Simulation summary

crystal  space group  case  functional  remark  calculated VBM–CBM gap [eV]  experiment
α-cristobalite SiO$_{2}$  -  under biaxial strain of +1% in the (110) plane  hybrid DFT (HSE06)  -  7.4  unstrained SiO2 (amorphous, fused silica): band gap = 8.7 eV
Ge$_{3}$C  R$\bar{3}$m, No. 166  -  hybrid DFT (HSE06)  -  0.0  -
BaMg3  Pmmm  -  DFT (r2SCAN)  -  0.0  -
Ba6MoWO12  R-3  -  hybrid DFT (HSE06)  -  4.0  -
PdNiInSn  F-43m  -  HSEsol  -  0.0  -
Ti2N2S  I4/mmm  on the lattice of Hf2N2S  DFT (PBEsol)  doubtful: the gap is so narrow that the bands may be crossed or inverted  0.1  -
half-Heusler MgLiAs  -  -  RS-DDH  -  2.0  -
Sr3BPO3  P63/mmc  -  r2SCANh  -  3.1  -
Al$_{3}$InP$_{2}$Sb$_{2}$  R3m, No. 160  under biaxial strain of +1.5% in the (0001) plane  hybrid DFT (HSE06)  -  1.1  -
Au$_{3}$AsTe$_{4}$  I$\bar{4}$2m, No. 121  -  hybrid DFT (HSE06)  -  0.0  -
ZrS2  R-3m  -  HISS  -  1.9  ZrS2 (1T octahedral layered, P-3m1): band gap = 1.68 eV
Zn$_{2}$SrCl$_{2}$F$_{4}$  Cm, No. 8  -  r2SCAN+D4  -  5.1  -
K$_{2}$Tl$_{3}$InBr$_{6}$ (potassium thallium indium bromide)  C2, No. 5  under biaxial strain of +0.5% in the (001) plane  LAK  -  2.9  -
Ga$_{4}$PAsSb$_{2}$  P3m1, No. 156  -  hybrid DFT (HSE06)  -  0.2  -
AuF$_{2}$ (gold fluoride)  Cmce, No. 64  +1% strain applied along the [001] axis  r2SCAN+D3(BJ)  -  0.0  -
CsK2I3  P-3m1  -  hybrid DFT (HSE06)  -  4.8  -